| Compound | Symmetry | System | Method | Result | experiment |
|---|---|---|---|---|---|
| ordered Sn0.5Ge0.5O2 | R-3m, #166 | - | GGA-PBEsol | electron band mass 0.30 m_e | - |
| Ni2Al5 | I4/mmm, #139 | +1.2% strain applied along the [110] axis | GGA-PBEsol | calculated energy gap 0.0 eV | - |
| NbRu2Ir | Fm-3m, #225 | - | PW91 | cell volume per atom 15 Å3/atom | - |
| WN | P63mc | - | GGA-PBEsol | cell volume per atom 10 Å3/atom | WN (P-6m2): volume = 10.23 Å³/atom (diffraction) |